Calculations on CsRbMg2Cl6 [Fm-3m] with PET-OMAD-S (machine-learned potential) yield a volume of 25.0 A^3/atom.

With DFT-LDA, we obtain for Sr2IrH5 [I4mm] a volume of 13.1 A^3/atom.

Calculations on K2NaAg3Sb2 [R-3m] with r2SCAN meta-GGA yield a volume of 29.9 A^3/atom.

With rVV10, we obtain for Re3S5Te [Cm] a volume of 19.4 A^3/atom.

With r2SCAN meta-GGA, we obtain for TiAu4Ag [C2/m] a volume of 17.2 A^3/atom.

Calculations on Na2HgSnS3Te [Cm] with r2SCAN meta-GGA yield a volume of 27.9 A^3/atom.

With HISS, we obtain for Sc3AgAl2 [P4/mmm] (remark: doubtful: it relaxed to a cell whose proportions differ from the given one's by over 8%) a volume of 19.6 A^3/atom.

Calculations on ordered Sn0.9Si0.1 [R3m] (under biaxial strain of +2% in the (0001) plane) with DFT-LDA yield a volume of 33.6 A^3/atom.

With HSE06 hybrid DFT, we obtain for Li5VO5 [C2/m] a volume of 8.6 A^3/atom.

With HISS, we obtain for HfTeH2 [R3m] a volume of 13.7 A^3/atom.

With rVV10, we obtain for PdSn [P6_3/mmc] a volume of 21.3 A^3/atom. When PdSn (Pnma) is measured, the volume is 18.74 Å³/atom (diffraction).

With r2SCAN+D3(BJ), we obtain for La2InSi2 [Immm] a volume of 24.9 A^3/atom.

Calculations on AgGa3As2Se2 [P-4m2] with DFT (PBEsol) yield a volume of 23.6 A^3/atom.

With GFN1-xTB (tight binding), we obtain for NbPt2S5Se [P3m1] (remark: doubtful: it relaxed to a cell whose proportions differ from the given one's by over 8%) a volume of 16.5 A^3/atom.

Calculations on Pt2CuAl [P4/mmm] with AM05 yield a volume of 13.5 A^3/atom.

With DFT (PBEsol), we obtain for Ba2TiPbO6 [Fm-3m] a volume of 13.9 A^3/atom.

With r2SCAN meta-GGA, we obtain for Ba2HgGe [Fm-3m] a volume of 34.3 A^3/atom.

Calculations on AuPt [Pmmn] with vdW-DF3-opt1 yield a volume of 16.2 A^3/atom.

Calculations on VSn2S6 [R-3] with rVV10 yield a volume of 21.8 A^3/atom.

With DFT (PBEsol), we obtain for CdHgZn2S4 [Cm] (at 4 GPa) a volume of 20.8 A^3/atom.

Calculations on ZrScRh10 [C2/m] with DFT-LDA yield a volume of 14.1 A^3/atom.

With r2SCAN meta-GGA, we obtain for Ag2CdSnS2Se2 [Fmm2] a volume of 26.2 A^3/atom.

Calculations on scandium orthoaluminate perovskite with r2SCAN+D3(BJ) yield a volume of 9.2 A^3/atom. Experiment gives it a volume of 9.30 Å³/atom (diffraction).

With DFT (PBEsol), we obtain for lutetium oxyselenide (Lu2O2Se) [P-3m1] a volume of 15.9 A^3/atom.